First-principles data

With DFT (PBEsol), we obtain for KCuO2 (potassium cuprate(III)) [Cmcm, no. 63] (remark: doubtful) an a of 4.461 angstrom. Experiment gives it a = 4.375, b = 11.699, c = 5.417 Å (diffraction, on the paper's own axes).
With DFT (PBEsol), we obtain for ordered Ga1.5Al0.5O3 [Cm, no. 8] an a of 12.15 angstrom, a unit-cell edge length b of 3.005 angstrom, a lattice constant c of 5.773 angstrom, a ρ of 5.395 g/cm³, a mean nearest-neighbour (NN) spacing of 1.857 angstrom and a β (conventional cell) of 104.0 degrees.
With PBE+U, we obtain for Ag2 Bi1 Er1 Gd1 [P42/mnm, no. 136] an a of 7.802 angstrom and a lattice constant c of 8.316 angstrom.
Calculations on W2SeTe3 [P3m1] (+2.4% uniaxial strain along [11-20]) with rev-vdW-DF2 yield an a of 3.495 angstrom, a lattice constant c of 13.79 angstrom, a ρ of 9.307 g/cm³, a mean nearest-neighbour (NN) spacing of 2.676 angstrom, a shortest Se nearest-neighbour distance of 2.569 angstrom and a longest Se–neighbour distance in the first coordination sphere of 2.589 angstrom.